Computed values

Li2O7SrTa2 (I4/mmm) by DFT-LDA => calculated minimum direct energy gap 2.469 eV; vs experimental value: Li2O7SrTa2 (Cmcm): optical gap = 3.9 eV (roughly, at an unstated temperature, by diffuse reflectance, on a powder)
Ba2HgO4Zn (P4/mmm) by DFT (r2SCAN) (remark: doubtful: the gap is so narrow that the bands may be crossed or inverted) => calculated minimum direct energy gap 1.414 eV